Calculated properties

rhombohedral KRhS$_2$ (space group #166) / r2SCAN+rVV10 / density ρ: 4.35 g/cc / formation energy ΔE$_{cp}$ relative to the most competing phases: -78 meV/atom / E$_{coh}$: 4.18 eV per atom
tetragonal LaRuSi (space group #129) / DFT-r2SCAN / density ρ: 6.86 g/cc / formation energy ΔE$_{cp}$ relative to the most competing phases: -32 meV/atom / E$_{coh}$: 5.81 eV per atom / DOS at the Fermi level: 0.73 per eV per atom
hexagonal As$_2$BeMn$_3$Zr$_3$ (space group #189) / DFT-r2SCAN / net magnetization: 0.85 Bohr magnetons per atom
rhombohedral Cd$_3$Cl$_{10}$Zn$_2$ (space group #166) / r2SCAN+rVV10 / calculated ΔE (lowest direct gap − fundamental gap, free-standing 1L): 0.01 eV / single-layer E$_{vac}$ − E$_{VBM}$ (E$_{vac}$ − E$_F$ for a metal): 8.35 eV / vacuum level offset ΔE$_{vac}$ between the two sides of an isolated layer: 0.00 eV / calculated bandgap difference ΔE$_g$ (isolated layer minus bulk crystal): 0.03 eV / total magnetic moment per area of an isolated single layer: 0 μB per nm²
monoclinic Cu$_2$RaS$_2$ (space group #12) / DFT-HSE06 / calculated direct band gap: 1.76 eV
Li2BaPbS4 (space group I-42m) / r2SCAN+rVV10 / density ρ: 4.19 g/cc / formation energy ΔE$_{cp}$ relative to the most competing phases: 68 meV/atom / E$_{coh}$: 3.91 eV per atom
orthorhombic Cu$_2$GeS$_4$Tl$_2$ (space group #68) / DD-RSH-CAM / calculated DD-RSH-CAM band gap: 1.82 eV
orthorhombic Ac$_2$MgO$_4$ (space group #64) / DFT-r2SCAN / net magnetization: 0.00 Bohr magnetons per atom
UNi2Si2 (space group I4/mmm) / DFT-r2SCAN / density ρ: 9.15 g/cc / formation energy ΔE$_{cp}$ relative to the most competing phases: -95 meV/atom / E$_{coh}$: 5.52 eV per atom / DOS at the Fermi level: 0.56 per eV per atom
rhombohedral Au$_7$Cs$_4$Sn$_2$ (space group #166) / DFT-PBE / V/N: 32.9 Å³/atom; vs experiment: volume = 30.41 Å³/atom (diffraction)
tetragonal Be$_2$Si$_2$Tb (space group #139), (1 1 6) surface plane / DFT-r2SCAN / surface formation energy: 0.96 J m-2
KBaMgF5 (space group P4/nmm) / DFT-r2SCAN / enthalpy of formation: -3.78 eV per atom